Calculated properties

When HfAu2Al [Fm-3m] is calculated with PBEsol (remark: doubtful), the Grüneisen parameter at room temperature is 2.359.
When CoAuAl2 [Fm-3m] is calculated with r2SCAN, the atomic volume is 14 Å3/atom.
When fergusonite YNbO4 [C2/c] is calculated with PBEsol, the bulk elastic modulus is 155 GPa.
When half-Heusler TiCoAs is calculated with LDA (remark: doubtful: the result may have an error that comes from the set-up or the analysis), the CBM effective mass is 0.98 m_e.
When AgCuSn2 [P-3m1] is calculated with SevenNet-0 (machine-learned potential), the C44 is 16.97 GPa, the Poisson's ratio (Hill) is 0.417, the polycrystalline P-wave velocity is 3.155 km s⁻¹, the transverse sound velocity vt of the polycrystalline aggregate is 1.190 km s⁻¹ and the ΘD (elastic) is 144.3 K.
We ran PBEsol on Al3P2Sb [I-4m2] (remark: without LO-TO splitting) and found that its top zone-centre optical mode is 410 cm-1.
We ran PBEsol on fcc Al (biaxially strained by +0.8% in the (111) plane) and found that its resistivity–mean free path product in the basal plane is 4.955 10⁻¹⁶ Ω m², its product of resistivity and electron mean free path along the c direction is 5.034 10⁻¹⁶ Ω m², its strain energy is 0.786 meV atom⁻¹ and its mean biaxial stress (tension positive) is 1.104 GPa.
We ran PW91 on rock-salt ScN [Fm-3m] (+1.6% uniaxial strain along [110]) and found that its atomic volume is 12 Å3/atom. Experiment gives unstrained ScN (Fm-3m) a volume of 10.94 Å³/atom (diffraction).
We ran PBEsol on rocksalt NaCl and found that its ρ is 2.200 g/cm³, its average nearest-neighbor distance is 2.804 Å, its unit-cell parameter a is 5.608 Å and its mean distance d_avg of the 6 nearest atoms from the Cl site is 2.804 Å. As measured, it has a density of 2.16 g/cm³ (face-centred cubic) and a = 5.64 Å (cubic).
When ordered InSb0.5As0.5 [P-4m2] is calculated with PET-OMAD-S (machine-learned potential), the bulk elastic modulus is 45 GPa.
We ran revPBE+D3(BJ) on 2H-ZnS (biaxially strained by +3% in the (0001) plane) and found that its CBM effective mass is 0.18 m_e. In the lab, unstrained ZnS (P63mc) shows an electron mass of 0.28 m_e (experimental value quoted from Madelung's 1992 compilation).
When LiBiSe2 [R-3m] is calculated with PBEsol, the CBM effective mass is 0.17 m_e.